First-principles data

| Compound | Symmetry | observed | Functional | Volume [Å³ per atom] |
|---|---|---|---|---|
| KVMoO6 | Pnma | - | r2SCAN | 14 |
| BaPb(BO3)2 | R-3 | - | HSE06 | 14 |
| Ba3Bi4O12 | Im-3m | - | r2SCAN | 16 |
| Y3IrO6 | R-3 | - | PBE0 | 14 |
| Sn2O3 | R-3 | - | r2SCAN | 18 |
| Mn3Al4 | Immm | - | r2SCAN | 14 |
| BaZnIn | C2/m | - | r²SCAN+rVV10 | 28 |
| K2PdF5 | P4/mmm | - | r²SCAN+rVV10 | 17 |
| CaLu2O4 | Pnma | volume = 13.29 Å³/atom (diffraction) | r2SCAN | 13 |
| SrCeO3 | R-3 | - | r2SCAN | 17 |
| ordered ZnSe0.2S0.8 | I-4m2 | - | r²SCAN+rVV10 | 20 |
| AgAlTe2 | I-42d | volume = 29.31 Å³/atom (diffraction) | r2SCAN | 31 |
| K2Te5 | C2/m | - | r2SCAN | 38 |
| HgSn3SbP | Imm2 | - | r²SCAN+rVV10 | 31 |
| ScAlB4 | Cmmm | - | r²SCAN+rVV10 | 9 |
| Ti2NbSi2 | P4/mbm | - | r²SCAN+rVV10 | 15 |